Calculated properties

Crystal & Symmetry & System & Theory & Result & expt. \\
\hline
LiLa2CuO2S2 & P-4m2 & - & HSE06 hybrid DFT & computed lowest direct band-gap energy E$_{dir}$ 3.339 eV & - \\
LaYTa$_2$O$_8$ & P2, No. 3 & (001)-plane biaxial strain: +1.2% & r²SCAN+D3(BJ) & computed lowest direct band-gap energy E$_{dir}$ 4.698 eV & - \\
Sr$_3$PtO$_4$ & I4/mmm, No. 139 & - & r2SCAN meta-GGA & computed lowest direct band-gap energy E$_{dir}$ 2.802 eV & - \\
Na$_2$HgBr$_3$Cl & Cm, No. 8 & - & RS-DDH & computed lowest direct band-gap energy E$_{dir}$ 4.603 eV & - \\
Ba$_2$LiAuO$_4$ & P4/mmm, No. 123 & - & CAM-B3LYP & computed lowest direct band-gap energy E$_{dir}$ 5.700 eV; Voigt–Reuss–Hill shear modulus 24.63 GPa; VRH-averaged elastic modulus E 67.45 GPa; ν$_{VRH}$ 0.369; polycrystalline P-wave velocity 4.127 km/s; polycrystalline shear wave velocity 1.878 km/s & - \\
CsSbSe$_2$ & R3m, No. 160 & - & HSE06 hybrid DFT & computed lowest direct band-gap energy E$_{dir}$ 1.587 eV & - \\
SrTe & P63/mmc & +2.4% uniaxial strain along [11-20], other dimensions held & revPBE0 & computed lowest direct band-gap energy E$_{dir}$ 3.703 eV & unstrained SrTe (Fm-3m): smallest direct gap = 3.6 eV (optical spectroscopy) \\
Ba$_2$MgCrO$_6$ & I4/mmm, No. 139 & keeping the Sr$_2$MgCrO$_6$ lattice & HSE06 hybrid DFT & computed lowest direct band-gap energy E$_{dir}$ 1.817 eV & - \\